When Zn3S2Se (Cc) ([100] axis strained uniaxially by -1.6%) is calculated with Stillinger-Weber (force field), the cell volume per atom is 20.9 Å³ per atom.
We ran HSE06@PBE on a 2D sheet of BiSb3Se6 and found that its computed lowest direct bandgap is 1.287 eV.
We ran HSE06@PBE on a 2D sheet of antimony telluride (biaxial in-plane strain ε = -1%) and found that its VBM depth below vacuum is 4.74 eV.
We ran DFT (PBE) on a sheet of In2Te2S and found that its enthalpy of formation is -0.26 eV atom⁻¹.
We ran PET-OMat-S (machine-learned potential) on AlGa5SbAs5 (Pm) and found that its lowest zone-centre optic mode frequency (negative when imaginary) is 49.73 1/cm.
When magnesium tin oxide (MgSn3O4) (P4mm) is calculated with rev-vdW-DF2, the harmonic mean of the directional hole effective masses is 0.938 m₀.
We ran DFT (r2SCAN) on H3Cu2O3Cl (R-3m) (+1.6% biaxial strain in the (10-10) plane) and found that its c-axis lattice parameter is 13.97 Å and its mean distance to the closest neighbouring atom is 1.332 Å. In the lab, unstrained H3Cu2O3Cl (R-3m) shows a = 6.827, c = 14.041 Å (diffraction).
When Mg2SiO4 (P-3m1) is calculated with PBE0, the computed lowest direct bandgap is 7.337 eV. Experiment gives Mg2SiO4 (forsterite, Pnma) a band gap of 8.8 eV.